First-principles data

| formula | symmetry | system | functional | remark | valence band maximum below the vacuum level [eV] | measured |
|---|---|---|---|---|---|---|
| Al1 Cu2 In1 O4(112̄0) surface | #164 | film thickness 6.2 Å | HSE06 hybrid DFT | - | 5.45 | - |
| ordered Hf₀.₅Zr₀.₅C(101̄0) surface | #166 | film thickness 3.8 Å | DFT (PBE) | - | 3.58 | - |
| Al1 As3 In2(010) surface | #44 | film thickness 18.9 Å | DFT (PBEsol) | - | 4.97 | - |
| Pt1 S1 Se1 | #156 | nanosheet, 1-layer | rev-vdW-DF2 | doubtful | 5.83 | - |
| β-GaSe | #194 | nanosheet, 1-layer | HSE06@PBE | - | 6.30 | GaSe (phase not stated): ionisation energy = 5.4 eV |
| Ag1 P2(001) surface | #14 | film thickness 10.7 Å | DFT (PBE) | - | 5.14 | - |
| In4GaAs5 | R3m | (11-20) surface, 6.4 Å film | DFT (PBEsol) | - | 4.95 | - |
| GaAlP2 | P-4m2 | (100) surface, 13.6 Å film | PBEsol+D3 | - | 5.53 | - |
| orthorhombic LiInSe₂(010) surface | - | film thickness 8.4 Å | HSE06@PBE | - | 6.63 | - |
| α-cristobalite SiO₂(001) surface | - | film thickness 7.0 Å | HSE06 hybrid DFT | - | 9.32 | SiO2 (amorphous): ionisation energy = 9.4 eV |
| Pt1 S1 Se2 Te1 Ti1 | - | nanosheet | r2SCAN meta-GGA | doubtful | 4.64 | - |
| ordered Sc₀.₅In₀.₅N(110) surface | #123 | film thickness 11.3 Å | DFT (PBE) | - | 3.69 | - |
| Li2 Nb1 O6 Sb1(112̄0) surface | #148 | film thickness 5.2 Å | DFT (PBE) | - | 6.58 | - |
| ilmenite-type ZnTiO₃(101̄1) surface | - | film thickness 8.4 Å | DFT (PBEsol) | - | 6.73 | - |
| Cr1 N3 Sr3(0001) surface | #176 | film thickness 10.5 Å | DFT (PBE) | doubtful | 2.52 | - |
| zinc-blende GaP | F-43m | (110) surface, 9.6 Å film | revPBE | - | 5.17 | ionisation energy = 6.01 eV ((110) face) |